Crystal, Space group, Theory, Remark, Result, observed
alpha-NaAlO2, R-3m, r2SCAN, -, volume 9.4 Å³/atom, -
CaIrAs, P213, r2SCAN, -, net moment 0.00 μB/atom, -
AgAl5S8, C2/m, r2SCAN, -, energy of formation -1.00 eV/atom, -
CaNi3Mn4O8, R-3m, r2SCAN, -, net moment 0.25 μB/atom, -
CrTaF8, C2/c, r2SCAN+U, the magnetic order is undecided, net moment 0.30 μB/atom, -
VOBr, R-3, PBE, -, volume 19.8 Å³/atom, VOBr (Pmmn): volume = 17.92 Å³/atom (diffraction)
Li2SiF6, R3, r2SCAN, -, net moment 0.00 μB/atom, -
Cr2P, P-62m, r2SCAN, -, net moment 0.32 μB/atom, -
CsAg5TeS2, P4/mmm, r2SCAN+rVV10, -, volume 22.8 Å³/atom, -
ZrV2B6, P6/mmm, r2SCAN, -, volume 8.6 Å³/atom, -
CuHf2N3, R-3m, HSE06, -, computed band gap 2.39 eV, -
Ca6Pt3Ge, P63mc, PBE, -, net moment 0.00 μB/atom, -